According to r²SCAN, a (101̄2)-oriented surface of V₂GaN (vanadium gallium nitride) (P6₃/mmc) has a work function of 3.82 eV.
According to r²SCAN, Hf3MnFe8 (R3m) has a shear modulus of 93 GPa and a Young's modulus of 233 GPa.
According to r²SCAN, intermetallic Y₂NiRu₃ (R3̄m) has a shear modulus of 51 GPa and a Young's modulus of 140 GPa.
At the a search for hops corrected in HSE06 (with a learned potential, which alone relaxed some or all structures) level, MgAl₂SiN₄ (Pmn2₁) (ion: Mg, by: vacancy, directions: 1) shows a migration barrier for Mg by vacancies along the easiest path, by HSE06 of 4.04 eV.
According to r²SCAN, MgGa₂SnN₄ (magnesium gallium tin nitride) (Pc) has a density of 5.60 g/cm³, an energy above competing phases of 14 meV/atom and a cohesive energy of 4.29 eV/atom.
According to r²SCAN+rVV10, AgInTeSe (I2₁2₁2₁) has an energy of formation of -0.40 eV/atom.
According to diffusion Monte Carlo on cohesion (with LDA's fixed nodes), Li₃P₁₁ (lithium phosphide) (R3) has a cohesive energy by diffusion Monte Carlo of 3.15 eV per atom.
At the AFQMC on cohesion (with the RPA's size correction) level, ZnGaPS (Pmm2) shows a cohesive energy by AFQMC of 3.379 eV per atom and a share of the cohesive energy that comes from correlation of 44 %.
At the r²SCANh level, orthorhombic barium digermanide shows a calculated band gap of 1.19 eV. Measurements on BaGe2 (Pnma) find a band gap of 1.0 eV (orthorhombic).
According to r²SCAN, Co8Ge (I4/mmm) has a shear modulus of 85 GPa and a Young's modulus of 223 GPa.
At the r²SCAN level, Co₂InGe (cobalt indium germanide) (Fm3̄m) shows a density of 9.36 g/cm³, an energy above competing phases of 257 meV/atom, a cohesive energy of 3.73 eV/atom and a states at Fermi level of 0.36 per eV per atom.
At the r²SCAN level, Ba₅Y₈Mn₄O₂₁ (barium yttrium manganese oxide) (I4/m) shows a shear modulus of 60 GPa and a Young's modulus of 156 GPa.
According to r²SCAN+rVV10, YAsS₄ (P1̄) has an energy of formation of -1.02 eV/atom.
According to r²SCAN, L12 TiCo₃ has a largest atomic moment of 1.33 μB, a magnetisation of 0.71 T and a size of the spin polarisation at Fermi level of 93 %.
According to r²SCAN, on the structure from r²SCAN, holmium oxytelluride (I4/mmm) has an electronic permittivity in r2SCAN of 6.36.
According to r²SCAN+U, Ca2CoSi2O7 (P-421m) has a density of 3.33 g/cm³ and an energy above competing phases of 15 meV/atom.
At the r²SCAN level, KNaLaNbO5 (P4/nmm) shows a shear modulus of 38 GPa and a Young's modulus of 98 GPa.
According to r²SCAN, Ca₂AuSi₂ (calcium gold silicide) (C2/m) has a volume of 22.3 Å³/atom.
At the r²SCAN+U+rVV10 level, pyrochlore Ho₂V₂O₇ shows a shear modulus of 104 GPa and a Young's modulus of 270 GPa.
According to r²SCAN, a (0001)-oriented surface of β-Zr₂N₂S has a surface energy of 1.18 J/m2.
According to r²SCAN+rVV10, the (010) surface of P2O3F4 (Cmcm) (remark: perhaps lowered by a distortion) has a surface energy of 0.12 J/m2.
At the r²SCAN level, a (110)-oriented surface of V₃P (vanadium phosphide) (P4₂/n) shows a work function of 3.61 eV.
According to G0W0@r²SCAN (with r²SCAN's spin-orbit coupling added), As₂TeSe₂ (C2/m) has a calculated least direct gap by G0W0 with spin-orbit coupling of 0.83 eV and a calculated excess of the least direct gap over the band gap by G0W0 with spin-orbit coupling of 0.10 eV.
At the r²SCAN level, Mn3CoP4 (Pm) shows a volume of 12.1 Å³/atom.
At the r²SCAN+U level, Mn2In2O7 (Fd-3m) shows a bulk modulus of 219 GPa. Experiment gives it a bulk modulus of 240 GPa (powder, high-pressure X-ray diffraction).
According to r²SCAN+rVV10, orthorhombic gallium(III) selenide (Imm2) has a density of 5.06 g/cm³ and a cohesive energy of 3.52 eV/atom. Measurements on Ga2Se3 (phase not stated) find a cohesive energy of 3.37 eV per atom (heats of formation).
According to r²SCAN, antifluorite Mg2Ge (Fm-3m) has a volume of 21.5 Å³/atom.
According to r²SCAN, wolframite indium niobate has a volume of 12.1 Å³/atom. Measurements on it find a volume of 11.96 Å³/atom (diffraction).
According to PBEsol+DMFT at 600 K with a fixed double counting, paramagnetic, intermetallic CoGaSn (Pnma) has a paramagnet's gap by DMFT of 0.0 eV, a mass enhancement by DMFT of 1.33, an electronic heat capacity coefficient γ by DMFT, per formula unit of 6.7 mJ/(mol K²), a largest instantaneous local moment along one axis by DMFT of 1.37 μB and a paramagnet's largest lasting local moment along one axis by DMFT of 0.16 μB.
At the r²SCAN+U level, hexagonal cobalt(II) oxide shows a calculated band gap of 1.33 eV.
According to r²SCAN, a (112̄1)-oriented surface of intermetallic CaNi₅ (P6/mmm) has a surface energy of 1.78 J/m2.
According to r²SCAN+rVV10, silver(II) hexafluoroantimonate (P1̄) has an energy of formation of -2.26 eV/atom.